DFT results

Calculations on orthorhombic AuAlO2 in Pna21 with HSE06 yield a calculated smallest direct gap of 3.06 eV and a calculated E_g (with SOC) of 2.78 eV.
With HSE06, we obtain for monoclinic AlMoO4 in C2/m a calculated smallest direct gap of 2.24 eV, a mass density of 5.31 g/cm³ and an energy above the lowest-energy combination of other phases of 23 meV per atom.
Calculations on monoclinic BaPbHfTiS6 in P21/m with HSE06 yield a calculated smallest direct gap of 1.38 eV.
Calculations on Be2B3C2N7 in P1 with HSE06 yield a calculated smallest direct gap of 6.27 eV.
With HSE06, we obtain for triclinic CrTi2VO5N in P1 a calculated smallest direct gap of 1.38 eV.
Calculations on triclinic Ca2Bi2TiTa2O12 in P1 with HSE06 yield a calculated smallest direct gap of 3.96 eV and a calculated E_g (with SOC) of 3.86 eV.
With HSE06, we obtain for triclinic GeSiB2As4O13 in P1 a calculated smallest direct gap of 5.90 eV, a calculated E_g (with SOC) of 5.82 eV, a mass density of 2.73 g/cm³ and an energy above the lowest-energy combination of other phases of 53 meV per atom.
Calculations on orthorhombic KCaSiH3Br2 in Pna21 with HSE06 yield a calculated smallest direct gap of 4.23 eV, a mass density of 2.36 g/cm³ and an energy above the lowest-energy combination of other phases of 83 meV per atom.
Calculations on SnSe in Pnnm with HSE06 yield a calculated smallest direct gap of 0.99 eV, a mass density of 5.82 g/cm³ and an energy above the lowest-energy combination of other phases of 20 meV per atom. Experiment gives SnSe (Pnma) a smallest direct gap of 1.3 eV (bulk) and a density of 6.18 g/cm³ (theoretical (fully dense) density).
With HSE06, we obtain for monoclinic KTe2O6 in C2/m a calculated smallest direct gap of 2.74 eV.
Calculations on AuSi2As2P in Cmc21 with HSEsol yield a calculated smallest direct gap of 1.45 eV, a calculated E_g (with SOC) of 1.01 eV, a mass density of 5.88 g/cm³ and an energy above the lowest-energy combination of other phases of 62 meV per atom.
Calculations on orthorhombic silicon diselenide (SiSe2) in Ibam with HSE06 yield a calculated smallest direct gap of 3.48 eV, a mass density of 2.90 g/cm³ and an energy above the lowest-energy combination of other phases of -539 meV per atom. In the lab, SiSe2 (phase not stated) shows a density of 3.665 g/cm³.
Calculations on CdZn3Se4 in C2 with HSE06 yield a calculated smallest direct gap of 2.17 eV and a calculated E_g (with SOC) of 2.03 eV. In experiments on CdZn3Se4 (alloy, F-43m), the band gap is 2.46 eV (film, 15 K, photoluminescence).
With HSE06, we obtain for orthorhombic CuCrSnS3 in Pnma a calculated smallest direct gap of 1.44 eV.
Calculations on orthorhombic RaSnSeS2 in Cmcm with HSE06+D3 yield a calculated smallest direct gap of 1.18 eV, a calculated E_g (with SOC) of 0.98 eV, a mass density of 6.14 g/cm³ and an energy above the lowest-energy combination of other phases of 68 meV per atom.
Calculations on cubic Sr6Sn2NF in Fm-3m with HSE06 yield a calculated smallest direct gap of 0.32 eV.